First-principles data

Q: What does DFT (LDA) give for rhombohedral Ga2AsBi in R3m?
A: The lattice constant a is 4.190 Å and the c is 20.70 Å.

Task: estimate the DFT-PBEsol result for hcp Co in P63/mmc.
Answer: lattice constant a 2.452 Å, c 3.961 Å, density 9.490 g/cm3, nearest-neighbor distance averaged over all atoms 2.434 Å and shortest interatomic distance 2.434 Å
When it is measured, a = 2.5 Å and the density is 8.83 g/cm³ (hexagonal).

Task: estimate the DFT-r2SCAN result for a substitutional platinum impurity at the palladium site (Pt_{Pd}) in C15 Laves phase BaPd2 (substitution level 1/16).
Answer: lattice constant a 8.017 Å, doped-site bond distance d_avg, averaged over the 6 nearest neighbours 2.822 Å and relative change in volume per atom -0.078 %

Task: estimate the DFT-PBEsol result for a substitutional niobium impurity at the tantalum site (Nb_{Ta}) in cubic Ta3Pb intermetallic in Pm-3n (with 4.17% niobium).
Answer: lattice constant a 5.309 Å, doped-site bond distance d_avg, averaged over the 14 nearest neighbours 3.088 Å and relative change in volume per atom -0.021 %

Q: What does PBE+D3(BJ) give for a substitutional phosphorus impurity at the selenium site (P_{Se}) (site 1 of 4) in trigonal ordered In0.75Ga0.25Se in P3m1 (substitution level 1/16)?
A: The lattice constant a is 3.979 Å, the c is 16.35 Å, the doped-site bond distance d_avg, averaged over the 3 nearest neighbours is 2.505 Å and the relative change in volume per atom is -1.239 %.

Q: What does DFT-r2SCAN give for wurtzite MgO in P63mc?
A: The lattice constant a is 3.285 Å, the c is 5.022 Å, the density is 2.852 g/cm3, the nearest-neighbor distance averaged over all atoms is 1.968 Å and the shortest interatomic distance is 1.968 Å.
Experimentally, MgO (periclase, Fm-3m) has a density of 3.58 g/cm³ (298 K).

Q: What does r2SCAN+D3(BJ) give for a substitutional antimony impurity at the tellurium site (Sb_{Te}) in 1T-ZrTe2 (substitution level 1/18)?
A: The lattice constant a is 3.979 Å, the c is 6.658 Å, the doped-site bond distance d_avg, averaged over the 3 nearest neighbours is 2.886 Å and the relative change in volume per atom is -1.200 %.

Task: estimate the DFT-PBEsol result for a substitutional manganese impurity at the iron site (Mn_{Fe}) in tetragonal lithium iron phosphide (LiFeP) in P4/nmm (substitution level 1/8).
Answer: lattice constant a 3.650 Å, c 5.912 Å, doped-site bond distance d_avg, averaged over the 4 nearest neighbours 2.241 Å and relative change in volume per atom 0.219 %

Task: estimate the DFT-PBE result for Ga substituting for Sn in CdSnF6 in R-3 (under +3% of biaxial strain in the (0001) plane, 1 in 4).
Answer: lattice constant a 5.812 Å, c 14.30 Å, doped-site bond distance d_avg, averaged over the 6 nearest neighbours 1.921 Å and relative change in volume per atom -1.229 %

Task: estimate the DFT-PBEsol result for monoclinic lead germanide (PbGe9) in Cm.
Answer: lattice constant a 7.094 Å, length of lattice vector b 4.097 Å, c 17.05 Å, density 5.827 g/cm3, nearest-neighbor distance averaged over all atoms 2.483 Å and mean nearest-neighbour (NN) distance of lead for a coordination number of 4 2.657 Å

Task: estimate the DFT-PBE result for a substitutional boron impurity at the carbon site (B_{C}) in rocksalt TaC in Fm-3m (substitution level 1/16).
Answer: lattice constant a 4.482 Å, doped-site bond distance d_avg, averaged over the 6 nearest neighbours 2.247 Å and relative change in volume per atom 0.524 %

Q: What does DFT-PBEsol give for a substitutional niobium impurity at the tantalum site (Nb_{Ta}) in trirutile-type MgTa2O6 (substitution level 1/8)?
A: The lattice constant a is 4.728 Å, the c is 9.177 Å, the doped-site bond distance d_avg, averaged over the 6 nearest neighbours is 1.984 Å and the relative change in volume per atom is -0.068 %.

Q: What does DFT-PBEsol give for a substitutional yttrium impurity at the barium site (Y_{Ba}) in hexagonal barium nitride (Ba3N) in P63/mcm (substitution level 1/18)?
A: The lattice constant a is 7.453 Å, the c is 6.854 Å, the doped-site bond distance d_avg, averaged over the 2 nearest neighbours is 2.177 Å and the relative change in volume per atom is -2.907 %.

Q: What does DFT-PBE give for orthorhombic Ni2GaBi intermetallic in Pmn21?
A: The lattice constant a is 4.053 Å, the length of lattice vector b is 6.236 Å, the c is 5.171 Å, the density is 10.06 g/cm3, the nearest-neighbor distance averaged over all atoms is 2.540 Å and the shortest interatomic distance is 2.460 Å.

Q: What does DFT-PBEsol give for tetragonal lanthanum nickel germanide (LaNi2Ge2) in I4/mmm?
A: The lattice constant a is 4.154 Å and the c is 9.785 Å.
In experiments on it, a = 4.186, c = 9.904 Å (ThCr2Si2-type body-centred tetragonal, 300 K, powder XRD).

Q: What does DFT-PBEsol give for a substitutional nitrogen impurity at the oxygen site (N_{O}) in tetragonal Bi2O2S in I4/mmm (substitution level 1/10)?
A: The lattice constant a is 3.826 Å, the c is 11.93 Å, the doped-site bond distance d_avg, averaged over the 4 nearest neighbours is 2.236 Å and the relative change in volume per atom is 0.514 %.

Q: What does DFT-PBE give for an isolated sheet of BiSbSeTe2?
A: The lattice constant a is 4.284 Å, the length of lattice vector b is 7.422 Å and the thickness t measured between outermost atomic centres is 7.526 Å.

Task: estimate the DFT-PBEsol result for trigonal Si2CGe in P3m1.
Answer: lattice constant a 3.421 Å, c 5.956 Å, density 3.873 g/cm3, nearest-neighbor distance averaged over all atoms 2.037 Å and shortest interatomic distance 1.911 Å

Task: estimate the DFT (LDA) result for coloradoite (HgTe).
Answer: lattice constant a 6.431 Å, density 8.196 g/cm3, nearest-neighbor distance averaged over all atoms 2.785 Å and mean nearest-neighbour (NN) distance of mercury for a coordination number of 4 2.785 Å
In the lab, it shows a = 6.453 Å and a density of 8.07 g/cm³ (coloradoite, natural mineral, specific gravity).

Task: estimate the DFT-PBEsol result for a substitutional nickel impurity at the cobalt site (Ni_{Co}) (site 2 of 3) in trigonal CoFe intermetallic in P3m1 (with 16.7% nickel).
Answer: lattice constant a 2.458 Å, c 12.16 Å, doped-site bond distance d_avg, averaged over the 12 nearest neighbours 2.463 Å and relative change in volume per atom 0.297 %

Q: What does PBE+D3(BJ) give for hexagonal TaMoS2Se2 in P-6m2 (biaxially strained by -3% in the ordered crystal's own (0001) plane)?
A: The lattice constant a is 3.186 Å and the c is 12.48 Å.

Q: What does DFT-PBEsol give for Co5Pd in R32?
A: The lattice constant a is 4.365 Å and the c is 12.16 Å.

Q: What does DFT-r2SCAN give for orthorhombic ordered PtGe0.5Si0.5 in Pmma?
A: The lattice constant a is 4.944 Å, the length of lattice vector b is 4.954 Å, the c is 4.997 Å, the density is 13.32 g/cm3, the nearest-neighbor distance averaged over all atoms is 2.468 Å and the shortest interatomic distance is 2.467 Å.

Q: What does DFT-r2SCAN give for filled skutterudite LaRu4P12?
A: The lattice constant a is 8.084 Å.
Measurements on it find a = 8.056 Å.

Q: What does DFT-PBE give for Ga substituting for Sn (next to 3 S and 3 Se) in a sheet of Sn3S2Se4 (1 in 9)?
A: The lattice constant a is 3.743 Å, the length of lattice vector b is 19.80 Å, the thickness t measured between outermost atomic centres is 3.279 Å, the doped-site bond distance d_avg, averaged over the 6 nearest neighbours is 2.599 Å and the per-atom area change ΔA/A_0 is -1.981 %.

Q: What does DFT-PBEsol give for rocksalt LaAs in Fm-3m?
A: The lattice constant a is 6.110 Å, the density is 6.226 g/cm3, the nearest-neighbor distance averaged over all atoms is 3.055 Å and the shortest interatomic distance is 3.055 Å.
Experimentally, it has a = 6.137 Å (NaCl type).

Q: What does DFT-PBEsol give for a substitutional arsenic impurity at the antimony site (As_{Sb}) in trigonal calcium zinc antimonide (CaZn2Sb2) in P-3m1 (substitution level 1/12)?
A: The lattice constant a is 4.394 Å, the c is 7.307 Å, the doped-site bond distance d_avg, averaged over the 4 nearest neighbours is 2.553 Å and the relative change in volume per atom is -1.577 %.

Task: estimate the DFT-PBEsol result for a substitutional nitrogen impurity at the oxygen site (N_{O}) (3-fold site) in fergusonite YNbO4 (with 12.5% nitrogen).
Answer: lattice constant a 7.123 Å, length of lattice vector b 10.95 Å, c 5.101 Å, mean shortest interatomic distance from the doping site 1.911 Å and relative change in volume per atom 1.496 %

Task: estimate the DFT-PBEsol result for rhombohedral titanium tantalum carbide (TiTaC2) in R-3m.
Answer: lattice constant a 3.097 Å and c 30.19 Å

Task: estimate the DFT-PBEsol result for rhombohedral yttrium cobalt silver antimonide (Y2CoAgSb2) in R3m.
Answer: lattice constant a 4.551 Å and c 22.32 Å

Q: What does DFT-PBE give for trigonal scandium indium aluminum nitride (ScIn3Al2N6) in P3m1?
A: The lattice constant a is 3.412 Å and the c is 16.58 Å.

Q: What does DFT-PBEsol give for a substitutional beryllium impurity at the gallium site (Be_{Ga}) (site 2 of 6) in monoclinic Ga3As2Sb in Cm (with 5.56% beryllium)?
A: The lattice constant a is 13.53 Å, the length of lattice vector b is 4.060 Å, the c is 11.64 Å, the doped-site bond distance d_avg, averaged over the 4 nearest neighbours is 2.327 Å and the relative change in volume per atom is -1.774 %.